Computed values

| Crystal | Symmetry | System | expt. | Functional | Remark | top zone-centre optical mode [cm-1] |
|---|---|---|---|---|---|---|
| AuPd2Sc3 | P4/mmm | - | - | DFT (PBEsol) | without LO-TO splitting | 233 |
| FeIr7 | Fm-3m | at 10 GPa | - | r2SCAN meta-GGA | not the ground state; without LO-TO splitting | 228 |
| PbTlRh2Ca | I4mm | at p = 5 GPa | - | r2SCAN meta-GGA | without LO-TO splitting | 209 |
| KNaMg2Bi2 | P4mm | - | - | HSE06 hybrid DFT | without LO-TO splitting | 258 |
| Cd3K6O | C2/m | - | - | DFT-LDA | without LO-TO splitting | 299 |
| K2H2Se | C2/c | - | - | MACE-MPA-0 (machine-learned potential) | without LO-TO splitting | 4267 |
| ZnNa4As2 | R-3m | - | - | HSE06 hybrid DFT | without LO-TO splitting | 328 |
| Sn2Pd | I4/mcm | - | - | r2SCAN meta-GGA | without LO-TO splitting | 171 |
| 1T-HfTe2 | P-3m1 | at 1.5 GPa | - | HSE06+D3(BJ) | without LO-TO splitting | 204 |
| InSc3O6 | R-3 | - | - | r2SCAN+D3(BJ) | without LO-TO splitting | 682 |
| Zr2Se | P-3m1 | on the lattice of Zr2S | - | DFT (PBEsol) | without LO-TO splitting | 286 |
| SrO2 | Cmcm | - | SrO2 (I4/mmm): highest zone-centre phonon = 865 cm⁻¹ (powder, Raman) | DFT (PBEsol) | without LO-TO splitting | 900 |
| NiMoTi2 | P4/mmm | - | - | EAM (force field) | without LO-TO splitting | 256 |
| TiSe2 | P2_1/c | - | - | r2SCAN meta-GGA | without LO-TO splitting | 282 |
| Cd4SSe2Te | P-4m2 | - | - | DFT (PBEsol) | without LO-TO splitting | 248 |
| BiIn4Sb2Se | I-42m | biaxially strained by +1% in the (100) plane | - | PET-OMAD-S (machine-learned potential) | without LO-TO splitting | 173 |